First-principles data

Formula & Space group & Method & Volume per atom [Å^3/atom] & experiment \\
\hline
2H-TaS$_{2}$ & - & PBE+rVV10L & 20 & volume 19.18 Å³/atom (diffraction) \\
MgCr2F10 & C2 & PBE+U & 14 & - \\